| compound | symmetry | case | functional | remark | result | lab value |
|---|---|---|---|---|---|---|
| BaCrS3 | P63/mmc | - | DFT (r2SCAN) | - | density of states N(E) averaged over approximately E_F ± 0.4 eV 0.662 states/eV per atom; DOS spin polarization near E_F 63.47 %; largest on-site spin moment 2.320 Bohr magnetons | - |
| KBaBi | P63/mmc | - | DFT (r2SCAN) | - | m_e* 0.13 m_e | - |
| K2HfTaO6 | Fm-3m | - | OFR2 | - | density of states N(E) averaged over approximately E_F ± 0.4 eV 0.481 states/eV per atom | - |
| WCo4NiSi9 | R3m | neutral silicon vacancy defect (v_Si) (site 5 of 9), 45-atom simulation cell | DFT (r2SCAN) | - | density of states N(E) averaged over approximately E_F ± 0.4 eV 0.289 states/eV per atom | - |
| RaAg2SnS4 | I222 | (010) surface plane, 7.2 Å thick film | SCAN+rVV10 | doubtful: it includes the strain energy of another functional's geometry | surface energy γ 0.39 J m-2 | - |
| ScNbSi | I4/mmm | neutral antisite scandium on the niobium sublattice (Sc_Nb), supercell size: 30 atoms, reference: pure elements | DFT (PBEsol) | - | ΔE_f 0.15 eV | - |
| CaCo2Si2 | I4/mmm | - | DFT (PBEsol) | - | a 3.845 Å; lattice constant c 9.812 Å; ρ 4.902 g/cm^3; average nearest-neighbor distance 2.398 Å; minimum distance between any two atoms 2.245 Å | a = 3.92, c = 9.92 Å |
| fluorite-type UN2 | - | (111) surface plane, 15.1 Å thick film | LDA+SOC | - | ionization potential 5.64 eV | - |
| Ba3CaMg2 | P4/mmm | neutral barium vacancy defect (v_Ba) (8-fold site), 24-atom simulation cell | r2SCAN+SOC | - | density of states N(E) averaged over approximately E_F ± 0.4 eV 1.167 states/eV per atom | - |
| ScFe4Si2 | P42/mnm | (001) surface plane, 7.4 Å thick film | DFT (r2SCAN) | - | magnetization M 1.29 μ_B/atom | - |
| DySI | Pmmn | freestanding sheet, 2 layers thick | rVV10 | not the ground state; doubtful: the cells may be in different spin or electronic states, so their differences needn't come from the stated change | largest on-site spin moment 4.810 Bohr magnetons | - |
| PtAu7 | Fm-3m | neutral gold interstitial (Au_i), 32-atom cell, Pt-rich growth conditions | hybrid DFT (HSE06) | doubtful: it includes the strain energy of another functional's geometry | ΔE_f 4.24 eV | - |
| Mg5Ga4Al4 | P-1 | - | v2-sregTM | - | density of states N(E) averaged over approximately E_F ± 0.4 eV 0.383 states/eV per atom | - |
| La12Y3In | P4/mmm | neutral lanthanum vacancy defect (v_La) (site 3 of 5), 32-atom simulation cell | hybrid DFT (HSE06) | doubtful: the cells may differ in a second way, such as a distortion that only some of them made, so their differences needn't come from the stated change | density of states N(E) averaged over approximately E_F ± 0.4 eV 1.036 states/eV per atom | - |
| LaScTiIr2 | I-4m2 | substitutional hafnium on the scandium site (Hf_Sc), site fraction 1/5 | DFT (r2SCAN) | - | energy of substitution -0.02 eV | - |
| Zr3Hf3Ge2P | P-62m | - | hybrid DFT (HSE06) | - | density of states N(E) averaged over approximately E_F ± 0.4 eV 0.256 states/eV per atom | - |
| Ir2NiGe4 | C2/m | (001) surface plane, 11.1 Å thick film | r2SCAN+rVV10 | doubtful: it includes the strain energy of another functional's geometry | surface energy γ 1.66 J m-2 | - |
| ZrTiSe4 | P2/m | W substituting for Ti, 1 in 4 | MACE-MPA-0 (machine-learned potential) | doubtful: it includes the strain energy of another functional's geometry | energy of substitution 2.57 eV | - |
| SrBi2HfS5O | P1 | - | DFT (r2SCAN) | - | volume 25.5 Å³/atom | - |
| BaMg2Ag4Zn | R-3m | - | DFT (r2SCAN) | - | a 4.654 Å; lattice constant c 29.02 Å | - |
| Ti4MoC5 | R-3m | substitutional hafnium on the titanium site (Hf_Ti) (site 1 of 2), site fraction 1/16 | DFT (PBEsol) | - | density of states N(E) averaged over approximately E_F ± 0.4 eV 0.272 states/eV per atom | - |
| chalcopyrite AgAlSe2 | - | substitutional lead on the silver site (Pb_Ag), site fraction 1/10 | DFT (PBEsol) | - | energy of substitution 1.42 eV | - |
| Ti3MoRh2 | P4/mmm | (110) surface plane, 4.4 Å thick film | DFT (r2SCAN) | doubtful | density of states N(E) averaged over approximately E_F ± 0.2 eV 1.095 states/eV per atom | - |
| Ca2MgS3 | P-3m1 | substitutional phosphorus on the sulfur site (P_S) (next to 6 Ca), site fraction 1/12 | DFT (r2SCAN) | - | a 3.908 Å; lattice constant c 9.689 Å; ⟨d⟩ from the doped site to its 6 NNs 2.856 Å; relative variation of the volume per atom 0.779 % | - |
| BaAuGa2 | R-3m | (11-20) surface plane, 6.6 Å thick film | DFT (r2SCAN) | - | calculated band gap 0.00 eV | - |
| KTeOF3 | P21 | substitutional indium on the tellurium site (In_Te), In doping level: 12.5% | DFT (PBEsol) | - | calculated widest DOS gap near the Fermi level E_F 3.414 eV; calculated electronic gap between occupied and empty levels 0.664 eV | - |
| MgZrCu4 | F-43m | - | optB88-vdW | - | density of states N(E) averaged over approximately E_F ± 0.4 eV 0.493 states/eV per atom | - |
| PdAgSn2 | P-3m1 | - | MACE-MPA-0 (machine-learned potential) | - | second-order elastic constant C44 24.32 GPa; Poisson's ratio (Voigt–Reuss–Hill average) 0.386 | - |
| Yb3Cu4Si4 | C2/m | - | DFT (r2SCAN) | - | a 7.720 Å; unit-cell parameter b 13.49 Å; lattice constant c 4.119 Å | - |
| ReO3-type CaZrF6 | - | (001) surface plane, 12.8 Å thick film | WC | - | EA 2.77 eV | - |
| Mg2Cd3Zn3S8 | Pm | substitutional beryllium on the magnesium site (Be_Mg) (site 2 of 2), site fraction 1/4 | r2SCAN+D3(BJ)-ATM | doubtful: it includes the strain energy of another functional's geometry | energy of substitution 1.31 eV | - |
| SnGe3 | Imm2 | (110) surface, 11.9 Å film, hydrogen-capped | r2SCAN+SOC | - | EA 3.80 eV | - |